compound, space group, case, observed, functional, remark, result
NbMoInC, "P-3m1, #164", -, -, GGA-PBEsol, -, N(E) within ~0.2 eV of EF 0.519 states/eV per atom; G_Hill 97.62 GPa; E_Hill 247.5 GPa; elastic constant C11 292.9 GPa; elastic constant C12 92.87 GPa; elastic constant C13 132.7 GPa
2H-CuAlO2, P63/mmc, -, "CuAlO2 (delafossite 3R, R-3m): hole mass = 0.6 m_e (single crystal, in the basal plane, 300 K, ARPES)", HSE06, -, computed minimum vertical band gap 3.980 eV; reciprocal of the direction-averaged inverse hole effective mass 3.215 mₑ
K2NiF4-type Ba2ZrO4, -, "[001], [100] shear strain component = +4.5%", -, LDA, -, energy difference ΔE with respect to the unstrained lattice 4.998 meV per atom; shear stress τ 2.190 GPa
Au4InSb3, "Cmmm, #65", "(010) biaxial strain, ε = -0.75%", -, BEEF-vdW, -, "N(E) within ~0.2 eV of EF 0.508 states/eV per atom; energy difference ΔE with respect to the unstrained lattice 0.987 meV per atom; average in-plane normal stress (+ tensile, − compressive) -0.990 GPa"
cyclododecasulfur (sulphur), -, under 1.5 GPa, S (Pnnm) at ambient pressure: volume = 26.05 Å³/atom (diffraction), rev-vdW-DF2, -, V/N 22.9 Å³ per atom
beta-mercuric sulfide, "F-43m, #216", "(001) biaxial strain, ε = +0.75%", "unstrained HgS (black, cubic, F-43m): density = 7.7 g/cm³ (298 K)", r²SCAN, -, crystallographic density Dx 7.359 g/cm³; ⟨dNN⟩ 2.574 Å; shortest Hg–X distance (X in the first shell) 2.574 Å; longest center-to-vertex distance in the Hg coordination polyhedron 2.574 Å; strain perpendicular to the (001) plane -1.198 %
Ag9Cu, "P4/m, #83", -, -, r²SCAN, -, lattice constant a 6.438 Å; unit-cell edge length c 4.042 Å; crystallographic density Dx 10.25 g/cm³; ⟨dNN⟩ 2.833 Å
MoMnFeAl, "F-43m, #216", -, -, PET-OMat-S (machine-learned potential), -, longitudinal sound velocity vl (polycrystalline) 7.021 km/s; transverse sound velocity vt of the polycrystalline aggregate 3.845 km/s; Debye temperature from elastic constants 549.8 K
BeMg2SeTe2, "Imm2, #44", "(010) biaxial strain, ε = -2.4%", -, HSE06, -, strong-absorption edge at α = 10 × 10⁴ cm⁻¹ 4.337 eV; reflectance at 589 nm 17.59 %; 589 nm refractive index 2.444; extinction coefficient at 589 nm 0.000; 193 nm refractive index 2.564; extinction coefficient at 193 nm 2.532
Rb2Hg3Ti2S8, "P-1, #2", -, -, PET-MAD-S 1.6 (machine-learned potential), -, lowest zone-center optical phonon frequency (negative if imaginary) 22.91 cm-1
Ta2Se, "P4/nmm, #129", -, -, r²SCAN+D3(BJ), -, N(E) within ~0.2 eV of EF 0.590 states/eV per atom
MoRuGe, "P-6m2, #187", -, -, HSE06, -, V/N 14.3 Å³ per atom
SnSi2, Pmna, +2% uniaxial strain along [010], -, r²SCAN, -, lattice constant a 4.017 Å; length of lattice vector b 12.80 Å; unit-cell edge length c 5.675 Å; crystallographic density Dx 3.980 g/cm³; ⟨dNN⟩ 2.453 Å; shortest Sn–X distance (X in the first shell) 2.606 Å
C6H12O2, "P-1, #2", -, -, HLE17, -, computed Eg 5.88 eV
BiPOS2, "P4/nmm, #129", under 1 GPa, -, vdW-DF2, -, V/N 20.3 Å³ per atom
Cu3NiAl6, "Amm2, #38", -, -, HSE06, doubtful: it includes the strain energy of another functional's geometry, ΔHf -0.20 eV/atom
Ru3Ni, "Imm2, #44", -, -, HSE03, without LO-TO splitting, highest optical phonon frequency at Γ 269 cm-1
Ag2HgGeSe2Te2, "P1, #1", ordered P1 structure with 67% unlike-atom pairs, -, GGA-PBEsol, -, V/N 28.5 Å³ per atom
Gd3Co6Ga2, "Im-3m, #229", -, -, PBE+U, -, maximum local spin moment 7.040 μ_B
Cu7Fe, "Fm-3m, #225", -, -, WC, not the ground state, net magnetic moment μ 0.31 Bohr magnetons per atom
Ca2ScAsO6, "Fm-3m, #225", -, -, SevenNet-0 (machine-learned potential), -, longitudinal sound velocity vl (polycrystalline) 8.135 km/s; transverse sound velocity vt of the polycrystalline aggregate 4.216 km/s; Debye temperature from elastic constants 617.0 K
Nd2MnReGe2, "P-4m2, #115", -, -, GGA-PBEsol, -, N(E) within ~0.2 eV of EF 2.458 states/eV per atom; near-EF spin polarization 65.90 %; maximum local spin moment 3.136 μ_B
SrVSb2, R-3m, -, -, revTPSS, -, computed Eg 0.00 eV
C6H2Cl2O4, "P2_1/c, #14", "(001) biaxial strain, ε = -2%", -, rVV10, -, "reciprocal of the direction-averaged inverse hole effective mass 2.750 mₑ; energy difference ΔE with respect to the unstrained lattice 1.106 meV per atom; average in-plane normal stress (+ tensile, − compressive) -0.779 GPa"